Calculated properties

- ordered InAs₀.₂₅Sb₀.₇₅ (P3m1): PET-OMat-S (machine-learned potential) volume 34.8 Å3/atom
- zinc-blende ZnS (F-43m), +1.6% uniaxial strain along [111]: Stillinger-Weber (force field) volume 19.8 Å3/atom; vs experiment: unstrained ZnS (F-43m): volume 19.78 Å³/atom (diffraction)
- TaNbSe3 (P21/m), +1.5% uniaxial strain along [010]: PET-OMAD-S (machine-learned potential) volume 19.7 Å3/atom
- SnSeTe (P6₃mc): LDA volume 26.6 Å3/atom
- zinc-blende InP (F-43m), +1.2% biaxial strain in the (110) plane: GGA-PBE volume 26.7 Å3/atom; vs experiment: unstrained InP (F-43m): volume 25.03 Å³/atom (diffraction)
- KAlMo2O8 (P-3m1), at 1.5 GPa: optB88-vdW volume 15.2 Å3/atom
- HfSSe (P3m1), +4.5% uniaxial strain along [0001]: PET-OMat-S+D3(BJ) (machine-learned potential) volume 23.9 Å3/atom
- Hf₄CN₂ (I-4m2), -0.75% uniaxial strain along [110]: PET-OMat-S (machine-learned potential) volume 13.5 Å3/atom
- VCl₂ (C2/m): LDA volume 18.4 Å3/atom
- Bi₂TiLa₃O₉ (Cmmm): MACE-MPA-0 (machine-learned potential) volume 15.6 Å3/atom
- NbW₂C₃ (P-3m1): r2SCAN+D3(BJ) volume 10.6 Å3/atom
- SiO2 (I41/amd): CHGNet 0.3.0 (machine-learned potential) volume 8.7 Å3/atom; vs experiment: SiO2 (P3121): volume 12.58 Å³/atom (diffraction)